Ba1 Mo2 O14 P3 (Cc, No. 9) by HSE06 -> computed Eg^dir 2.03 eV
InGeTe3 (P-31m) by GW (G₀W₀@r²SCAN) -> computed Eg^dir 1.39 eV, renormalisation factor Z at the valence-band maximum 0.75, quasiparticle residue at the bottom of the conduction band 0.77, computed Eg^SOC 0.92 eV, computed smallest direct gap including spin–orbit coupling (SOC) 1.13 eV
CsRbSiTe2S (C2/m) by HSE06 -> computed Eg^dir 2.79 eV, computed Eg^SOC 2.66 eV, computed smallest direct gap including spin–orbit coupling (SOC) 2.66 eV
Ca1 Ir1 O6 Zn2 (C2/c, No. 15) by HSE06 -> computed Eg^dir 1.88 eV
S4 Si1 Sr2 (Pnma, No. 62) by r²SCAN -> computed Eg^dir 3.49 eV [experiment: S4 Si1 Sr2 (P21/m): optical gap 4.35 eV (roughly, the onset of absorption, at an unstated temperature, by diffuse reflectance, on a powder)]
Cd3 Hg1 Se4 (Pmn2₁, No. 31) by GW (G₀W₀@r²SCAN) -> computed Eg^dir 1.25 eV, renormalisation factor Z at the valence-band maximum 0.75, quasiparticle residue at the bottom of the conduction band 0.78, computed Eg^SOC 1.14 eV, computed smallest direct gap including spin–orbit coupling (SOC) 1.14 eV
Ca1 Na2 Pa1 S4 (P2/m, No. 10) by HSE06 -> computed Eg^dir 2.07 eV
O11 Sr3 Te4 (P-1, No. 2) by HSE06 -> computed Eg^dir 4.42 eV, computed Eg^SOC 4.36 eV, computed smallest direct gap including spin–orbit coupling (SOC) 4.40 eV
Ga2 Mn2 S5 (P-3m1, No. 164) by GW (G₀W₀@r²SCAN) -> computed Eg^dir 1.84 eV, computed Eg^SOC 1.59 eV, renormalisation factor Z at the valence-band maximum 0.74, quasiparticle residue at the bottom of the conduction band 0.79 [experiment: smallest direct gap 1.92 eV (powder, diffuse reflectance), band gap 1.58 eV (powder, diffuse reflectance)]
OsBr2Cl6 (P21/c) by HSE06 -> computed Eg^dir 1.55 eV
Bi1 Ca1 Zn1 (C2/m, No. 12) by HSE06 -> computed Eg^dir 0.56 eV, computed Eg^SOC 0.00 eV
Cs1 Cu2 I3 (Cmcm, No. 63) by HSE06 -> computed Eg^dir 3.24 eV, computed Eg^SOC 3.11 eV, computed smallest direct gap including spin–orbit coupling (SOC) 3.11 eV
RbBa2IrO4 (I4/mmm) by HSE06 -> computed Eg^dir 2.00 eV
H3 O8 P1 Rb2 Se1 (Pc, No. 7) by HSE06 -> computed Eg^dir 6.49 eV, computed Eg^SOC 6.43 eV
Br9 Cr2 Li1 Rb3 (P-3m1, No. 164) by HSE06 -> computed Eg^dir 0.46 eV
Co₃(SeO₃)₃·H₂O (P-1, No. 2) by r²SCAN+U -> computed Eg^dir 3.30 eV
Ba1 N4 Ta2 (Cc, No. 9) by HSE06 -> computed Eg^dir 3.71 eV, computed Eg^SOC 3.59 eV, computed smallest direct gap including spin–orbit coupling (SOC) 3.70 eV
Cs2 Se2 Si1 Te1 (C2/m, No. 12) by r²SCAN+rVV10 -> computed Eg^dir 2.32 eV, computed Eg^SOC 2.07 eV
Ce5Hf2O12 (C2/m) by HSE06 -> computed Eg^dir 0.21 eV
Br2 H1 U1 (R3m, No. 160) by HSE06 -> computed Eg^dir 2.23 eV
elpasolite Cs₂KInF₆ by HSE06 -> computed Eg^dir 8.04 eV, computed Eg^SOC 7.81 eV
Ba1 Mn1 S4 Y1 (P-1, No. 2) by HSE06 -> computed Eg^dir 1.28 eV
Cr1 Se6 V3 (R3, No. 146) by HSE06 -> computed Eg^dir 0.23 eV
K2 P1 Rb1 (Fm-3m, No. 225) by HSE06 -> computed Eg^dir 1.85 eV, computed Eg^SOC 1.80 eV
Au1 K3 Sn4 (Pmmn, No. 59) by HSE06 -> computed Eg^dir 0.88 eV, computed Eg^SOC 0.78 eV, computed smallest direct gap including spin–orbit coupling (SOC) 0.86 eV
In4AsP3 (P-43m) by HSE06 -> computed Eg^dir 1.15 eV, computed Eg^SOC 1.10 eV
B1 La3 Se6 (Cmc2₁, No. 36) by HSE06 -> computed Eg^dir 2.28 eV, computed Eg^SOC 2.25 eV
LiGdP4O12 (C2/c) by HSE06 -> computed Eg^dir 8.10 eV
C₁₄H₈N₂O₂ (P2₁/c, No. 14) by HSE06 -> computed Eg^dir 3.50 eV, computed Eg^SOC 3.28 eV
Cl9 S1 Sb1 (C2/m, No. 12) by HSE06 -> computed Eg^dir 2.95 eV, computed Eg^SOC 2.94 eV, computed smallest direct gap including spin–orbit coupling (SOC) 2.94 eV
F2 K1 Tl1 (P2₁/m, No. 11) by r²SCAN -> computed Eg^dir 3.57 eV, computed Eg^SOC 3.24 eV
AlOF (P21/c) by HSE06 -> computed Eg^dir 7.17 eV, computed Eg^SOC 7.15 eV